Relaxed structures from a DFT study of Pt on Ge's site in GeO2 (P3121)

They can include metastable forms and reference structures, such as a clean host or a free molecule. Learned potentials proposed many of the starting structures, and made any amorphous part.

A periodic cell (Ge53O108Pt, charge -3, atomic moments summing to 0.9 μB), relaxed in r2SCAN with forces of up to 0.12 eV/Å left:
162
Lattice="7.4813 -4.3193 -11.3487 0 8.6387 -11.3487 7.4813 4.3193 11.3487" pbc="T T T"
O 7.969 5.954 -18.305
O 8.121 2.58 -17.577
Ge 6.486 2.356 -17.072
O 5.776 3.905 -16.555
O 6.204 1.34 -15.63
O 3.686 5.586 -15.628
O 8.718 5.665 -15.552
Ge 4.763 4.269 -15.162
Ge 7.209 -0.003 -15.102
Ge 9.755 4.297 -15.123
O 8.67 3.005 -14.601
O 6.137 7.287 -14.597
O 11.15 7.321 -14.6
O 8.265 0.355 -13.734
O 5.726 4.654 -13.733
O 10.713 4.68 -13.676
Ge 8.896 1.917 -13.235
Ge 6.289 6.231 -13.178
Ge 11.346 6.248 -13.205
O 5.546 1.644 -12.743
O 7.983 5.999 -12.723
O 3.057 6.105 -12.671
O 8.055 2.577 -11.825
O 5.506 6.903 -11.765
O 10.493 6.949 -11.822
Ge 6.385 2.326 -11.34
Ge 11.385 2.441 -11.336
Ge 8.82 6.694 -11.34
Ge 3.796 6.848 -11.201
O 8.219 -0.46 -10.864
O 5.749 3.892 -10.867
O 10.708 3.997 -10.854
O 8.202 8.269 -10.854
O 13.163 8.263 -10.855
O 3.315 8.42 -10.693
O 3.654 5.576 -9.955
O 13.613 5.605 -9.961
O 6.197 1.265 -9.946
O 11.225 1.443 -9.899
O 8.65 5.643 -9.928
O 8.576 -3.014 -9.754
Ge 7.241 -0.079 -9.463
Ge 4.729 4.294 -9.478
Ge 7.16 8.632 -9.471
Ge 9.702 4.32 -9.438
Ge 12.182 8.618 -9.438
O 1.107 7.025 -9.05
O 3.705 2.948 -8.96
O 8.665 2.981 -8.952
O 6.155 7.283 -8.979
O 6.131 -1.333 -8.914
O 11.146 7.283 -8.943
Pt 2.329 8.689 -8.718
O 5.776 4.648 -8.099
O 8.185 8.998 -8.078
O 8.204 0.347 -8.037
O 10.698 4.679 -8.025
O 13.144 8.994 -8.013
Ge 3.878 1.901 -7.552
Ge 8.829 1.913 -7.551
Ge 1.637 6.12 -7.592
Ge 6.318 6.237 -7.557
O 3.172 7.288 -7.593
Ge 6.346 -2.414 -7.536
Ge 11.361 6.237 -7.532
O 5.552 1.678 -7.059
O 10.505 1.692 -7.057
O 8.013 6.022 -7.082
O 13.023 5.971 -7.054
O 2.815 5.245 -6.475
O 5.482 -1.709 -6.159
O 10.507 -1.712 -6.247
O 13.02 2.611 -6.165
O 10.51 6.938 -6.151
O 3.071 2.452 -6.09
O 8.01 2.61 -6.147
O 5.499 6.832 -6.14
Ge 3.728 6.663 -5.839
Ge 3.819 -1.963 -5.663
Ge 1.367 2.384 -5.675
Ge 11.353 2.372 -5.67
Ge 8.827 6.714 -5.681
Ge 8.893 -1.952 -5.636
Ge 6.332 2.386 -5.64
O 3.197 -0.393 -5.184
O 0.668 3.907 -5.18
O 5.704 3.947 -5.16
O 10.722 3.943 -5.176
O 3.271 8.275 -5.155
O 8.225 8.292 -5.196
O 8.213 -0.392 -5.145
O 1.151 1.336 -4.259
O 6.155 1.305 -4.254
O 8.664 5.649 -4.275
O 6.111 9.962 -4.335
O 11.165 1.34 -4.247
O 3.842 5.893 -4.142
Ge 2.219 0.027 -3.774
Ge 7.184 -0.035 -3.759
Ge 12.203 -0.008 -3.773
Ge 9.704 4.318 -3.784
Ge 4.701 4.434 -3.774
Ge 7.212 8.699 -3.802
O 8.666 2.984 -3.292
O 3.661 3.091 -3.26
O 6.228 7.349 -3.276
O 11.183 7.277 -3.298
O 8.698 11.626 -3.302
O 13.656 3.001 -3.207
O 3.261 0.421 -2.411
O 8.193 0.362 -2.359
O 13.237 0.366 -2.392
O 5.794 4.696 -2.387
O 10.708 4.677 -2.375
O 8.247 9.054 -2.412
Ge 8.827 1.93 -1.882
Ge 3.839 1.998 -1.88
Ge 11.36 6.238 -1.884
Ge 6.388 6.274 -1.895
Ge 8.886 10.606 -1.868
Ge 13.902 1.905 -1.836
O 5.528 1.747 -1.422
O 10.499 1.674 -1.391
O 3.074 6.008 -1.353
O 8.058 6.03 -1.381
O 5.536 10.353 -1.368
O 0.59 1.644 -1.322
O 3.031 2.635 -0.459
O 8.009 2.643 -0.49
O 13.013 2.579 -0.459
O 10.546 6.936 -0.48
O 5.566 6.989 -0.501
O 8.007 11.334 -0.533
Ge 6.324 2.424 -0.004
Ge 11.338 2.354 0.007
Ge 8.865 6.74 0.019
Ge 6.388 11.031 0.041
Ge 1.423 2.222 0.171
O 10.702 3.927 0.477
O 5.716 3.994 0.499
O 8.219 8.301 0.486
O 11.13 1.305 1.414
O 6.166 1.356 1.392
O 8.69 5.663 1.411
Ge 9.71 4.311 1.888
Ge 4.709 4.358 1.92
Ge 7.269 8.692 1.946
O 8.654 2.992 2.37
O 3.581 3.141 2.387
O 6.191 7.34 2.371
O 5.781 4.707 3.28
O 10.747 4.65 3.273
O 8.265 8.863 3.359
Ge 3.618 1.772 3.569
Ge 8.773 1.934 3.783
Ge 6.388 6.281 3.766
O 5.352 1.655 4.155
O 10.435 1.682 4.304
O 8.041 5.978 4.282
O 7.865 2.603 5.128
Ge 6.161 2.335 5.549
O 5.65 3.925 6.132

A periodic cell (Ge23O48Pt, charge +2, atomic moments summing to 1.8 μB), relaxed in r2SCAN with forces of up to 0.26 eV/Å left:
72
Lattice="-4.9875 -8.6387 0 -9.9751 0 0 0 0 -11.3487" pbc="T T T"
Ge -8.751 -6.263 -11.296
Ge -1.322 -1.966 -11.333
Ge -6.417 -1.738 -11.142
O -9.359 -4.669 -10.868
O -4.334 -4.348 -10.913
O -1.93 -0.374 -10.905
O -6.959 -0.067 -10.693
O -4.119 -7.133 -10.152
O -11.367 -2.959 -9.864
O -8.818 -7.243 -9.823
O -6.432 -2.847 -9.764
Ge -7.792 -8.616 -9.426
Ge -10.289 -4.272 -9.423
Ge -5.317 -4.171 -9.447
Pt -13.027 -8.124 -9.158
O -6.233 -5.619 -9.019
O -11.205 -5.698 -8.881
O -8.534 -1.308 -8.92
O -3.825 -1.285 -8.854
O -6.578 -8.302 -8.165
O -4.229 -3.955 -8.078
O -9.176 -3.891 -8.099
O -11.536 -8.306 -7.962
Ge -5.975 -6.733 -7.68
Ge -10.814 -6.708 -7.484
Ge -8.499 -2.403 -7.467
Ge -3.545 -2.422 -7.533
O -4.188 -7.032 -7.357
O -9.149 -6.971 -7.051
O -1.866 -2.716 -7.095
O -6.859 -2.725 -6.946
O -9.391 -1.657 -6.151
O -6.644 -6.161 -6.145
O -11.762 -6.097 -6.125
O -4.326 -1.817 -6.063
Ge -13.442 -6.418 -5.755
Ge -11.044 -2.05 -5.664
Ge -8.328 -6.342 -5.597
Ge -5.991 -2.042 -5.559
O -4.15 -4.893 -5.158
O -9.018 -4.779 -5.163
O -1.796 -0.534 -5.152
O -6.632 -0.484 -5.062
O -13.816 -7.529 -4.451
O -11.196 -3.151 -4.304
O -8.704 -7.405 -4.244
O -6.174 -3.133 -4.177
Ge -5.263 -4.576 -3.829
Ge -10.145 -4.477 -3.825
Ge -7.791 -0.153 -3.768
Ge -2.829 -0.213 -3.772
O -11.207 -5.829 -3.431
O -6.419 -5.81 -3.373
O -8.813 -1.509 -3.328
O -3.974 -1.466 -3.267
O -6.841 -8.473 -2.334
O -11.957 -8.293 -2.284
O -9.276 -4.093 -2.33
O -4.349 -4.115 -2.239
Ge -6.348 -6.846 -1.92
Ge -11.213 -6.74 -1.922
Ge -8.744 -2.484 -1.851
Ge -3.926 -2.341 -1.742
O -4.628 -6.831 -1.476
O -9.637 -7.073 -1.24
O -2.29 -2.737 -1.247
O -7.114 -2.561 -1.191
Ge -3.853 -5.39 -0.861
O -12.13 -5.762 -0.74
O -7.115 -6.042 -0.563
O -9.659 -1.731 -0.549
O -4.761 -1.524 -0.431

A periodic cell (Ge23O48Pt, charge +2, atomic moments summing to 1.8 μB), relaxed in r2SCAN with forces of up to 0.23 eV/Å left:
72
Lattice="-4.9875 -8.6387 0 -9.9751 0 0 0 0 -11.3487" pbc="T T T"
Ge -13.572 -6.362 -11.303
Ge -10.864 -1.92 -11.199
O -6.429 -0.322 -11.124
O -9.213 -4.721 -10.776
O -4.305 -4.879 -10.672
O -1.492 -0.344 -10.735
O -8.82 -7.435 -10.081
O -6.223 -2.79 -10.045
O -13.559 -7.582 -9.914
O -11.232 -3.051 -9.901
Pt -7.753 -0.671 -9.813
Ge -2.726 -0.026 -9.49
Ge -10.316 -4.487 -9.423
Ge -5.385 -4.294 -9.39
O -11.421 -5.822 -9.094
O -3.727 -1.412 -9.071
O -6.538 -5.524 -8.92
O -9.008 -1.554 -8.755
O -6.698 -0.03 -8.324
O -6.861 -8.221 -8.022
O -4.395 -3.898 -8.001
O -9.398 -4.183 -7.927
Ge -11.285 -6.951 -7.741
Ge -3.677 -2.347 -7.573
Ge -6.342 -6.621 -7.517
Ge -8.786 -2.675 -7.283
O -9.615 -7.041 -7.16
O -4.652 -6.827 -7.096
O -7.067 -2.779 -6.977
O -2.051 -2.625 -6.958
O -12.057 -6.283 -6.311
O -4.577 -1.552 -6.282
O -7.215 -5.962 -6.148
O -9.556 -1.744 -6.027
Ge -8.91 -6.223 -5.741
Ge -3.736 -6.247 -5.712
Ge -6.172 -1.95 -5.666
Ge -1.291 -1.854 -5.563
O -6.942 -0.418 -5.269
O -9.441 -4.61 -5.213
O -4.169 -4.619 -5.198
O -1.825 -0.223 -5.207
O -13.859 -7.266 -4.268
O -9.017 -7.254 -4.3
O -6.176 -2.918 -4.2
O -11.357 -2.849 -4.094
Ge -12.788 -8.577 -3.801
Ge -7.832 -8.458 -3.813
Ge -10.246 -4.172 -3.69
Ge -5.08 -4.223 -3.732
O -3.687 -1.292 -3.316
O -11.32 -5.477 -3.208
O -6.149 -5.518 -3.219
O -8.81 -1.214 -3.102
O -11.67 -8.207 -2.477
O -6.832 -8.128 -2.401
O -3.967 -3.898 -2.385
O -9.122 -3.859 -2.34
Ge -3.185 -2.361 -2.015
Ge -11.082 -6.644 -1.92
Ge -6.077 -6.637 -1.872
Ge -8.418 -2.335 -1.815
O -9.402 -6.86 -1.461
O -6.705 -2.619 -1.495
O -1.522 -2.491 -1.403
O -4.446 -7.054 -1.323
O -11.924 -6.059 -0.462
O -6.899 -5.961 -0.456
O -4.02 -1.772 -0.524
Ge -5.704 -1.963 -0.214
O -9.048 -1.684 -0.17
Ge -8.576 -6.253 -0.025

A periodic cell (Ge23O48Pt, charge +2, atomic moments summing to 1.8 μB), relaxed in r2SCAN with forces of up to 0.32 eV/Å left:
72
Lattice="-4.9875 -8.6387 0 -9.9751 0 0 0 0 -11.3487" pbc="T T T"
Ge -8.669 -6.262 -11.346
Ge -6.318 -1.731 -11.2
O -4.382 -4.431 -10.991
O -9.308 -4.677 -10.915
O -1.898 -0.375 -10.934
O -6.795 -0.023 -10.652
O -13.977 -7.018 -10.185
O -11.395 -2.997 -9.96
O -8.77 -7.231 -9.866
O -6.416 -2.833 -9.821
Ge -7.752 -8.61 -9.46
Ge -10.284 -4.273 -9.51
Ge -5.306 -4.162 -9.49
Pt -12.857 -8.044 -9.164
O -6.235 -5.595 -9.033
O -8.48 -1.198 -8.983
O -11.17 -5.723 -8.912
O -3.827 -1.24 -8.871
O -6.522 -8.299 -8.211
O -9.197 -3.822 -8.18
O -4.204 -3.934 -8.138
O -11.506 -8.268 -7.862
Ge -5.926 -6.73 -7.721
Ge -3.554 -2.397 -7.563
Ge -8.521 -2.342 -7.533
O -4.122 -6.994 -7.407
Ge -10.746 -6.625 -7.446
O -9.083 -6.909 -7.067
O -1.871 -2.679 -7.137
O -6.871 -2.629 -7.04
O -6.579 -6.164 -6.179
O -9.409 -1.589 -6.225
O -11.735 -6.01 -6.131
O -4.347 -1.792 -6.105
Ge -13.431 -6.333 -5.783
Ge -11.052 -2.002 -5.706
Ge -8.248 -6.311 -5.59
Ge -6.014 -2.006 -5.607
O -8.982 -4.755 -5.199
O -4.175 -4.82 -5.242
O -1.823 -0.504 -5.183
O -6.622 -0.434 -5.101
O -13.782 -7.459 -4.489
O -11.158 -3.119 -4.359
O -8.698 -7.377 -4.268
O -6.27 -3.144 -4.294
Ge -5.246 -4.502 -3.853
Ge -10.098 -4.426 -3.855
Ge -2.84 -0.197 -3.776
Ge -7.767 -0.082 -3.797
O -6.375 -5.804 -3.455
O -11.174 -5.755 -3.415
O -8.818 -1.416 -3.355
O -3.997 -1.427 -3.285
O -6.816 -8.44 -2.374
O -9.209 -4.027 -2.377
O -11.916 -8.242 -2.315
O -4.393 -4.077 -2.342
Ge -6.29 -6.813 -1.997
Ge -11.151 -6.703 -1.935
Ge -8.724 -2.407 -1.89
Ge -3.905 -2.436 -1.825
O -4.572 -6.914 -1.549
O -2.222 -2.704 -1.377
O -9.551 -7.047 -1.307
O -7.081 -2.447 -1.26
O -7.026 -6.041 -0.594
O -12.048 -5.857 -0.637
O -9.632 -1.72 -0.55
Ge -3.795 -5.912 -0.357
O -4.655 -1.592 -0.447
Ge -1.324 -1.965 -0.065

A periodic cell (Ge23O48Pt, charge +4, atomic moments summing to 1.8 μB), relaxed in r2SCAN with forces of up to 0.34 eV/Å left:
72
Lattice="-4.9875 -8.6387 0 -9.9751 0 0 0 0 -11.3487" pbc="T T T"
Ge -8.721 -6.27 -11.296
Ge -1.275 -1.951 -11.294
Ge -6.287 -1.862 -11.235
O -4.532 -4.138 -11.074
O -1.809 -0.338 -10.863
O -9.415 -4.71 -10.835
O -7.409 -0.249 -10.672
O -3.872 -6.512 -10.304
O -8.746 -7.209 -9.791
O -11.369 -2.958 -9.809
O -6.444 -2.732 -9.726
O -8.374 -0.545 -9.687
Ge -5.345 -4.109 -9.485
Ge -7.685 -8.568 -9.398
Ge -10.389 -4.347 -9.432
Pt -12.755 -7.421 -9.136
O -6.231 -5.579 -9.07
O -3.771 -1.219 -8.89
O -11.347 -5.816 -8.835
O -4.206 -3.932 -8.167
O -6.443 -8.248 -8.149
O -11.466 -8.207 -7.959
O -9.392 -4.375 -7.948
Ge -5.853 -6.66 -7.735
Ge -3.595 -2.383 -7.583
O -3.997 -6.789 -7.454
Ge -10.609 -6.693 -7.386
O -1.954 -2.718 -7.065
O -8.963 -7.041 -6.974
O -6.962 -3.047 -6.832
Ge -8.66 -3.394 -6.686
O -6.474 -6.08 -6.171
O -9.456 -1.931 -6.174
O -4.46 -1.764 -6.182
O -11.574 -6.007 -6.081
Ge -13.277 -6.275 -5.74
Ge -1.18 -2.019 -5.656
Ge -8.105 -6.38 -5.553
Ge -6.057 -2.112 -5.578
O -8.899 -4.703 -5.272
O -4.032 -4.779 -5.161
O -6.718 -0.546 -5.139
O -1.81 -0.465 -5.148
O -13.764 -7.462 -4.551
O -11.237 -3.164 -4.311
O -8.6 -7.293 -4.155
O -6.133 -3.13 -4.136
Ge -5.156 -4.542 -3.806
Ge -10.128 -4.42 -3.832
Ge -7.794 -0.109 -3.81
Ge -2.791 -0.174 -3.704
O -11.08 -5.842 -3.489
O -6.316 -5.817 -3.436
O -3.9 -1.473 -3.289
O -8.864 -1.422 -3.324
O -9.164 -4.065 -2.413
O -6.794 -8.443 -2.287
O -11.96 -8.231 -2.329
O -4.259 -4.115 -2.243
Ge -6.309 -6.794 -1.936
Ge -11.183 -6.699 -1.946
Ge -8.732 -2.434 -1.881
Ge -3.849 -2.367 -1.768
O -4.6 -6.809 -1.468
O -7.069 -2.526 -1.288
O -9.662 -7.108 -1.182
O -2.217 -2.701 -1.23
O -12.073 -5.676 -0.774
Ge -3.837 -5.43 -0.707
O -7.123 -5.965 -0.614
O -9.589 -1.827 -0.479
O -4.703 -1.429 -0.504

A periodic cell (Ge23O48Pt, charge -2), relaxed in r2SCAN with forces of up to 0.30 eV/Å left:
72
Lattice="-4.9875 -8.6387 0 -9.9751 0 0 0 0 -11.3487" pbc="T T T"
Ge -8.501 -6.245 -11.324
Ge -3.564 -6.134 -11.28
Ge -5.776 -1.94 -11.258
O -4.165 -4.453 -11.221
Ge -10.863 -1.94 -11.157
O -6.323 -0.279 -11.097
O -9.181 -4.718 -10.779
O -1.567 -0.374 -10.753
O -8.733 -7.37 -9.995
O -11.315 -3.174 -9.988
O -5.962 -3.086 -9.933
Pt -7.94 -0.664 -9.938
O -4.228 -6.424 -9.68
Ge -5.028 -4.63 -9.599
Ge -10.27 -4.479 -9.391
Ge -2.727 -0.055 -9.449
O -11.343 -5.813 -9.066
O -3.736 -1.426 -9.038
O -6.489 -5.424 -8.832
O -9.447 -1.342 -8.785
O -11.923 -8.611 -8.321
O -4.083 -4.117 -8.133
O -6.908 -8.224 -7.973
O -9.365 -4.07 -7.942
Ge -11.356 -7.049 -7.793
Ge -6.313 -6.616 -7.557
Ge -3.659 -2.503 -7.635
Ge -8.829 -2.408 -7.543
O -9.685 -7.117 -7.114
O -7.137 -2.711 -7.076
O -2.019 -2.62 -6.977
O -4.724 -7.021 -6.923
O -12.067 -6.262 -6.345
O -4.57 -1.765 -6.302
O -7.221 -6.035 -6.152
O -9.483 -1.85 -5.979
Ge -8.91 -6.303 -5.752
Ge -6.233 -1.978 -5.769
Ge -3.72 -6.284 -5.71
Ge -1.21 -1.923 -5.576
O -6.87 -0.41 -5.267
O -9.443 -4.727 -5.15
O -4.235 -4.662 -5.244
O -1.761 -0.305 -5.158
O -8.948 -7.332 -4.291
O -6.225 -2.926 -4.261
O -13.757 -7.253 -4.212
O -11.324 -2.933 -4.12
Ge -12.7 -8.592 -3.783
Ge -7.757 -8.514 -3.772
Ge -5.094 -4.189 -3.767
Ge -10.223 -4.232 -3.646
O -6.12 -5.498 -3.185
O -3.636 -1.304 -3.246
O -11.251 -5.545 -3.101
O -8.711 -1.227 -3.071
O -11.52 -8.258 -2.524
O -3.889 -3.89 -2.521
O -6.715 -8.106 -2.407
O -9.088 -3.842 -2.33
Ge -3.283 -2.364 -1.866
Ge -11.01 -6.74 -1.813
Ge -5.96 -6.624 -1.839
Ge -8.337 -2.343 -1.751
O -9.295 -6.866 -1.428
O -1.575 -2.473 -1.373
O -4.328 -7.013 -1.31
O -6.678 -2.673 -1.333
O -4.107 -1.682 -0.488
O -11.832 -6.125 -0.391
O -6.821 -5.98 -0.429
O -9.098 -1.676 -0.198

A periodic cell (Ge23O48Pt, charge -1, atomic moments summing to 0.9 μB), relaxed in r2SCAN with forces of up to 0.33 eV/Å left:
72
Lattice="-4.9875 -8.6387 0 -9.9751 0 0 0 0 -11.3487" pbc="T T T"
Ge -8.642 -6.249 -11.327
Ge -1.272 -2.022 -11.314
Ge -6.33 -1.586 -11.124
O -4.364 -4.501 -10.945
O -1.864 -0.422 -10.892
O -9.297 -4.69 -10.847
O -11.814 -8.608 -10.647
O -4.382 -7.232 -10.171
O -8.701 -7.237 -9.866
O -11.382 -3.089 -9.905
O -6.408 -2.805 -9.83
Ge -5.309 -4.128 -9.498
Ge -7.69 -8.604 -9.424
Ge -10.25 -4.347 -9.388
Pt -12.881 -7.963 -9.052
O -8.859 -1.237 -8.978
O -6.324 -5.474 -8.942
O -3.737 -1.268 -8.871
O -11.151 -5.765 -8.837
O -6.557 -8.242 -8.116
O -4.226 -3.9 -8.109
O -9.207 -3.911 -8.044
O -11.347 -8.458 -7.801
Ge -5.893 -6.668 -7.727
Ge -8.559 -2.3 -7.651
Ge -3.554 -2.382 -7.521
Ge -10.785 -6.839 -7.445
O -4.125 -6.916 -7.349
O -9.071 -6.872 -7.058
O -6.915 -2.645 -7.069
O -1.888 -2.686 -7.048
O -6.563 -6.136 -6.158
O -11.7 -6.072 -6.097
O -9.339 -1.726 -6.133
O -4.382 -1.742 -6.1
Ge -13.404 -6.299 -5.755
Ge -6.092 -1.925 -5.701
Ge -8.247 -6.271 -5.618
Ge -10.99 -2.037 -5.649
O -4.114 -4.766 -5.201
O -8.971 -4.744 -5.108
O -1.751 -0.527 -5.125
O -6.624 -0.385 -5.039
O -13.803 -7.425 -4.457
O -6.273 -3.058 -4.352
O -8.64 -7.347 -4.275
O -11.156 -3.141 -4.286
Ge -5.233 -4.379 -3.867
Ge -10.088 -4.441 -3.771
Ge -7.781 -0.04 -3.758
Ge -2.766 -0.134 -3.741
O -6.362 -5.678 -3.44
O -11.189 -5.723 -3.276
O -8.835 -1.366 -3.284
O -3.921 -1.333 -3.203
O -6.735 -8.325 -2.366
O -4.416 -3.938 -2.365
O -11.914 -8.225 -2.281
O -9.149 -4.005 -2.333
Ge -6.193 -6.695 -1.998
Ge -11.214 -6.686 -1.789
Ge -8.662 -2.383 -1.839
Ge -3.878 -2.369 -1.753
O -4.486 -6.733 -1.611
O -9.555 -7.004 -1.285
O -2.193 -2.672 -1.318
O -7.023 -2.38 -1.226
O -7.011 -5.997 -0.593
O -12.088 -5.894 -0.479
O -9.607 -1.755 -0.506
O -4.64 -1.549 -0.388
Ge -3.83 -6.14 -0.073

A periodic cell (Ge23O48Pt, charge +1, atomic moments summing to 0.9 μB), relaxed in r2SCAN with forces of up to 0.12 eV/Å left:
72
Lattice="-4.9875 -8.6387 0 -9.9751 0 0 0 0 -11.3487" pbc="T T T"
Ge -6.255 -1.877 -11.328
O -4.258 -4.498 -10.951
O -7.044 -0.266 -11.001
O -9.242 -4.691 -10.869
O -1.778 -0.395 -10.851
O -13.861 -7.006 -10.084
O -8.801 -7.296 -9.93
O -11.293 -3.022 -9.911
O -6.278 -2.89 -9.893
Ge -7.756 -8.628 -9.451
Ge -10.249 -4.363 -9.46
Ge -5.242 -4.25 -9.489
Pt -12.904 -8.413 -9.358
O -11.228 -5.765 -8.974
O -6.287 -5.587 -9.015
O -8.332 -1.606 -9.028
O -3.821 -1.298 -8.933
O -6.665 -8.247 -8.112
O -4.206 -3.961 -8.091
O -9.246 -4.024 -8.037
O -11.853 -8.305 -7.788
Ge -6.08 -6.66 -7.625
Ge -3.599 -2.395 -7.564
Ge -11.024 -6.697 -7.488
Ge -8.531 -2.519 -7.478
O -4.381 -6.905 -7.177
O -1.917 -2.626 -7.11
O -9.37 -7.018 -7.032
O -6.894 -2.79 -6.928
O -9.427 -1.624 -6.259
O -11.902 -5.964 -6.156
O -6.872 -6.03 -6.183
O -4.407 -1.724 -6.144
Ge -13.584 -6.258 -5.705
Ge -11.083 -1.924 -5.709
Ge -8.526 -6.285 -5.645
Ge -6.056 -1.975 -5.595
O -9.175 -4.701 -5.223
O -4.266 -4.713 -5.178
O -6.699 -0.395 -5.155
O -1.768 -0.38 -5.196
O -13.789 -7.354 -4.341
O -11.25 -3 -4.322
O -8.758 -7.321 -4.241
O -6.268 -2.99 -4.173
Ge -5.273 -4.378 -3.763
Ge -10.231 -4.349 -3.847
Ge -2.775 -0.063 -3.779
Ge -7.759 -0.023 -3.788
O -11.25 -5.714 -3.402
O -6.355 -5.698 -3.337
O -8.806 -1.357 -3.321
O -3.848 -1.373 -3.308
O -11.773 -8.269 -2.362
O -6.749 -8.346 -2.372
O -9.289 -3.99 -2.398
O -4.305 -3.994 -2.329
Ge -11.072 -6.704 -1.955
Ge -6.169 -6.749 -1.93
Ge -8.684 -2.414 -1.908
Ge -3.758 -2.379 -1.856
O -4.458 -6.893 -1.504
O -9.429 -6.975 -1.396
O -7.03 -2.653 -1.352
O -2.1 -2.673 -1.345
O -11.904 -5.895 -0.607
O -6.932 -6.049 -0.501
O -9.528 -1.731 -0.52
O -4.604 -1.567 -0.525
Ge -3.631 -6.006 -0.242
Ge -8.608 -6.261 -0.003
Ge -1.209 -1.984 0.001

A periodic cell (Ge53O108Pt, charge +3, atomic moments summing to 1 μB), relaxed in r2SCAN with forces of up to 0.33 eV/Å left:
162
Lattice="7.4813 -4.3193 -11.3487 0 8.6387 -11.3487 7.4813 4.3193 11.3487" pbc="T T T"
O 5.84 4.745 -19.49
O 7.955 2.477 -17.516
Ge 6.243 2.414 -17.028
O 5.713 4.002 -16.538
O 8.64 5.576 -15.812
O 6.114 1.317 -15.643
O 3.694 5.707 -15.597
Ge 9.715 4.319 -15.167
Ge 7.199 0.056 -15.137
Ge 4.707 4.354 -15.114
O 8.683 2.97 -14.697
O 11.189 7.246 -14.667
O 6.169 7.322 -14.685
O 8.264 0.38 -13.787
O 5.74 4.714 -13.725
O 10.662 4.69 -13.734
Ge 8.873 1.968 -13.252
Ge 6.411 6.282 -13.285
Ge 11.368 6.226 -13.233
O 5.55 1.729 -12.804
O 3.049 6.048 -12.769
O 8.081 6.059 -12.808
O 8.021 2.692 -11.889
O 5.579 6.995 -11.875
O 10.565 6.949 -11.839
Ge 8.687 -1.76 -11.461
Ge 6.34 2.482 -11.421
Ge 3.972 6.552 -11.387
Ge 8.883 6.729 -11.375
O 8.149 -0.202 -10.896
O 10.733 3.93 -10.868
O 5.684 4.042 -10.923
O 13.232 8.243 -10.876
O 8.25 8.291 -10.875
O 3.36 8.269 -10.703
O 8.069 -2.868 -10.091
O 6.122 1.492 -9.963
O 8.658 5.652 -9.994
O 11.127 1.269 -9.939
O 3.711 5.67 -9.908
O 2.326 7.974 -9.902
O 13.787 5.701 -9.843
Ge 7.155 0.174 -9.463
Ge 9.692 4.32 -9.496
Ge 12.221 8.644 -9.488
Ge 4.745 4.301 -9.447
Ge 7.284 8.637 -9.437
O 6.104 -1.172 -8.998
O 3.673 2.997 -8.975
O 8.649 2.994 -8.996
O 6.212 7.316 -8.966
O 11.169 7.343 -8.968
Pt 1.63 9.357 -8.751
O 8.216 0.415 -8.082
O 5.754 4.666 -8.053
O 10.691 4.685 -8.086
O 8.31 8.985 -8.038
Ge 6.285 -2.272 -7.646
Ge 3.897 1.926 -7.593
Ge 8.865 1.981 -7.569
Ge 6.397 6.236 -7.582
Ge 11.302 6.249 -7.588
O 3.08 9.134 -7.605
O 8.114 -2.464 -7.296
O 5.561 1.706 -7.084
O 10.532 1.705 -7.087
O 8.058 5.998 -7.076
O 12.975 6.004 -7.084
O 5.66 10.278 -6.96
O 2.985 5.755 -6.801
Ge 1.302 5.33 -6.641
O 3.031 2.648 -6.212
O 13.03 2.628 -6.175
O 8.041 2.659 -6.16
O 5.526 6.934 -6.209
O 10.53 6.953 -6.166
O 5.612 -1.687 -6.142
O 10.577 -1.501 -6.105
Ge 8.905 -1.859 -5.708
Ge 1.399 2.271 -5.717
Ge 6.368 2.422 -5.678
Ge 11.352 2.391 -5.68
Ge 8.862 6.698 -5.665
Ge 3.909 -1.881 -5.645
Ge 3.936 6.628 -5.561
O 8.145 -0.361 -5.265
O 0.831 4.024 -5.296
O 5.671 3.954 -5.165
O 10.731 3.956 -5.185
O 3.291 8.221 -5.17
O 8.212 8.257 -5.173
O 3.292 -0.311 -5.122
O 11.175 1.297 -4.303
O 6.162 1.365 -4.275
O 8.669 5.645 -4.263
O 1.225 1.371 -4.231
O 6.257 9.972 -4.173
O 3.732 5.646 -4.113
Ge 7.198 0.03 -3.809
Ge 12.201 -0.046 -3.826
Ge 9.709 4.31 -3.786
Ge 2.247 0.001 -3.728
Ge 4.75 4.268 -3.689
Ge 7.243 8.576 -3.734
O 13.733 2.953 -3.444
O 8.674 2.973 -3.308
O 6.185 7.256 -3.262
O 11.155 7.333 -3.302
O 8.658 11.634 -3.288
O 3.653 2.974 -3.197
O 8.242 0.35 -2.428
O 13.201 0.345 -2.42
O 10.74 4.678 -2.397
O 3.157 0.359 -2.257
O 5.794 4.606 -2.316
O 8.276 8.961 -2.35
Ge 13.786 1.933 -1.99
Ge 8.863 1.917 -1.907
Ge 6.386 6.2 -1.852
Ge 11.337 6.255 -1.909
Ge 8.833 10.557 -1.895
Ge 3.817 1.927 -1.788
O 0.515 1.763 -1.502
O 10.536 1.679 -1.414
O 3.028 5.968 -1.366
O 8.067 6.002 -1.384
O 5.542 10.244 -1.354
O 5.473 1.63 -1.3
O 13.016 2.667 -0.586
O 8.036 2.599 -0.504
O 5.546 6.893 -0.462
O 10.551 6.95 -0.488
O 8.044 11.249 -0.478
O 2.941 2.548 -0.356
Ge 6.384 2.357 0.032
Ge 11.354 2.408 -0.033
Ge 3.872 6.669 0.023
Ge 8.883 6.696 0.016
Ge 6.37 10.98 0.017
O 5.715 3.921 0.486
O 10.733 3.971 0.478
O 8.241 8.263 0.512
O 11.224 1.371 1.394
O 8.688 5.651 1.428
O 6.22 1.327 1.459
Ge 4.713 4.28 1.884
Ge 9.727 4.309 1.889
Ge 7.225 8.577 1.912
O 3.746 2.889 2.438
O 8.699 2.972 2.388
O 6.145 7.266 2.369
O 5.693 4.631 3.312
O 10.731 4.677 3.305
O 8.315 8.772 3.299
Ge 8.941 1.919 3.783
Ge 6.318 6.207 3.772
Ge 4.038 2.061 3.96
O 10.634 1.751 4.263
O 7.991 5.937 4.285
O 8.168 2.608 5.224
Ge 6.523 2.365 5.776
O 5.787 3.917 6.157
